{"compound": "Cr5Al8", "space_group": "R3m", "method": "r2SCAN", "cell volume per atom [Å^3/atom]": 14.9, "expt.": "volume = 14.25 Å³/atom (diffraction)"}
{"compound": "Fe2P2O7", "space_group": "P2_1/c, no. 14", "method": "HSE06", "cell volume per atom [Å^3/atom]": 11.3, "expt.": "volume = 10.37 Å³/atom (296 K, diffraction)"}
{"compound": "PtTh", "space_group": "Cmcm, no. 63", "method": "r2SCAN", "cell volume per atom [Å^3/atom]": 24.7}
{"compound": "TaCoNi2", "space_group": "Pmmn", "method": "r2SCAN", "cell volume per atom [Å^3/atom]": 12.1}
{"compound": "Mn2CuO6", "space_group": "P-31m, no. 162", "method": "r2SCAN+U", "cell volume per atom [Å^3/atom]": 9.4}
{"compound": "AuPd2Ti2", "space_group": "Cmcm, no. 63", "method": "r2SCAN", "cell volume per atom [Å^3/atom]": 15.9}
{"compound": "HfP2S6", "space_group": "Fdd2, no. 43", "method": "r2SCAN", "cell volume per atom [Å^3/atom]": 27.7}
{"compound": "CaAs3", "space_group": "P-1, no. 2", "method": "r2SCAN", "cell volume per atom [Å^3/atom]": 23.4, "expt.": "volume = 22.86 Å³/atom (diffraction)"}
{"compound": "TlCs2F6", "space_group": "Fm-3m, no. 225", "method": "r2SCAN", "cell volume per atom [Å^3/atom]": 21.4}
{"compound": "NaTeF5", "space_group": "Pnma, no. 62", "method": "r2SCAN+rVV10", "cell volume per atom [Å^3/atom]": 14.7, "expt.": "volume = 15.44 Å³/atom (diffraction)"}
{"compound": "Sm2WN4", "space_group": "Fddd", "method": "r2SCAN", "cell volume per atom [Å^3/atom]": 15.8}
{"compound": "pyrochlore Ti2Y2O7", "method": "HSE06", "cell volume per atom [Å^3/atom]": 11.6, "expt.": "volume = 11.70 Å³/atom (293 K, diffraction)"}
{"compound": "Mg2BaSi2O7", "space_group": "C2/c, no. 15", "method": "r2SCAN", "cell volume per atom [Å^3/atom]": 13.2, "expt.": "volume = 13.19 Å³/atom (diffraction)"}
{"compound": "Hg4Ni", "space_group": "Im-3m, no. 229", "method": "r2SCAN", "cell volume per atom [Å^3/atom]": 22.4}
{"compound": "orthorhombic LaYO3", "space_group": "Pnma", "method": "r2SCAN+U", "cell volume per atom [Å^3/atom]": 15.3}
{"compound": "Ba3P2Se8", "space_group": "P21/c", "method": "r2SCAN+rVV10", "cell volume per atom [Å^3/atom]": 29.2}
{"compound": "Y2SrTe4", "space_group": "P2/m, no. 10", "method": "r2SCAN+rVV10", "cell volume per atom [Å^3/atom]": 36.4}
{"compound": "rocksalt NaF", "method": "r2SCAN+rVV10", "cell volume per atom [Å^3/atom]": 11.9, "expt.": "volume = 12.49 Å³/atom (341 K, diffraction)"}
{"compound": "Co3W3N", "space_group": "Fd-3m, no. 227", "method": "r2SCAN", "cell volume per atom [Å^3/atom]": 11.9}
{"compound": "Al2NiO4", "space_group": "Imma, no. 74", "method": "r2SCAN+U", "cell volume per atom [Å^3/atom]": 9.5}
{"compound": "CoZr3", "space_group": "Cmcm, no. 63", "method": "r2SCAN", "cell volume per atom [Å^3/atom]": 19.9, "expt.": "volume = 19.83 Å³/atom (diffraction)"}
{"compound": "Sr3SnI2", "space_group": "Immm", "method": "r2SCAN", "cell volume per atom [Å^3/atom]": 40.9}
{"compound": "Fe12BaO19", "space_group": "P6_3/mmc, no. 194", "method": "r2SCAN+U", "cell volume per atom [Å^3/atom]": 11.0, "expt.": "volume = 10.55 Å³/atom (diffraction)"}
{"compound": "Ti2K2O5", "space_group": "C2/m, no. 12", "method": "r2SCAN", "cell volume per atom [Å^3/atom]": 15.6}